When TiPt2S5Se (P3m1) (+1% biaxial strain in the (0001) plane) is calculated with r²SCAN+D3(BJ), the unit-cell parameter a is 3.561 Å, the c lattice constant is 15.98 Å, the D_calc is 6.408 g/cm³, the average nearest-neighbor distance ⟨d_NN⟩ is 2.419 Å, the minimum distance from Ti to its nearest neighbors is 2.431 Å and the longest Ti–neighbour distance in the first coordination sphere is 2.575 Å. When Pt3Si (C2/m, monoclinic) (-0.75% (001) biaxial strain) is calculated with r2SCAN, the unit-cell parameter a is 7.621 Å, the unit-cell parameter b is 7.801 Å, the c lattice constant is 5.397 Å, the D_calc is 17.19 g/cm³, the average nearest-neighbor distance ⟨d_NN⟩ is 2.381 Å and the minimum distance from Pt to its nearest neighbors is 2.340 Å. In the lab, Pt3Si (C2/m) shows a = 7.724, b = 7.767, c = 5.39 Å (on the paper's own axes). In the lab, unstrained Pt3Si (α, low-temperature, GePt3 type, C2/m) shows a density of 17.56 g/cm³.